Computed values

When K2SrNiN6O12 (Fm-3, no. 202) (4.5 GPa) is calculated with BLYP, the largest spin moment on one atom is 1.349 μB.

When NaVF4 (P21/c) is calculated with PBE+U, the largest spin moment on one atom is 1.900 μB.

When NiCrO4 (Cmcm, no. 63) is calculated with DFT (PBEsol), the largest spin moment on one atom is 1.381 μB.

We ran DFT (PBEsol) on NaMn7O7F (P3m1, no. 156) (remark: not the ground state) and found that its largest spin moment on one atom is 4.456 μB.

When a sheet of CoCrS2Br2 is calculated with DFT (PBEsol), the largest spin moment on one atom is 2.605 μB.

We ran DFT-LDA on MnZnS2 (Cm, no. 8) (+2% (010) biaxial strain, out-of-plane dimension fixed) and found that its largest spin moment on one atom is 3.877 μB.

When VCuBr2F (P2/m) is calculated with DFT (PBEsol), the largest spin moment on one atom is 1.942 μB.

Experimentally, Co2SnO4 (alloy, Fd-3m) has an ordered moment of 1.97 μB (for Co, 1.6 K, neutron powder diffraction). We ran HSE03 on inverse spinel Co2SnO4 (Imma) (remark: not the ground state) and found that its largest spin moment on one atom is 2.633 μB.

We ran DFT (PBEsol) on Mg5CuO6 (Cm) and found that its largest spin moment on one atom is 0.593 μB.

When EuPdPb (Pnma, no. 62) is calculated with PBE+U, the largest spin moment on one atom is 6.750 μB.

We ran PBE+U on NaNiTi2O6 (C222) and found that its largest spin moment on one atom is 2.130 μB.

We ran PBE+U on CuCrMnO4 (Imma) and found that its largest spin moment on one atom is 4.410 μB.

We ran DFT (PBE) on YMnGe (Pnma, no. 62) and found that its largest spin moment on one atom is 3.240 μB.

When Li4Ti3V2O12 (P-3, no. 147) is calculated with r2SCAN meta-GGA, the largest spin moment on one atom is 1.060 μB.

When Ti2NbVO8 (Cm, no. 8) (+2% biaxial strain parallel to (001)) is calculated with DFT (PBEsol), the largest spin moment on one atom is 1.384 μB, the energy relative to the unstrained cell is 9.375 meV/atom and the mean in-plane stress, positive in tension is 6.266 GPa.

We ran DFT (PBEsol) on Zr2VRu3Si3 (Amm2, no. 38) (ε = -4.5% along [100], all other strain components zero) (remark: doubtful) and found that its largest spin moment on one atom is 0.202 μB.